DFT results

formula; system; functional; result; observed
3R-S₂W; -; vdW-DF; enthalpy of formation -0.95 eV atom⁻¹; S2W (P63/mmc): formation enthalpy = -259.4 kJ/mol (thermochemical tables)
polar orthorhombic O₂Zr; (010) slab, 5.1 Å slab; HSE06@PBE; ionization energy 8.39 eV; -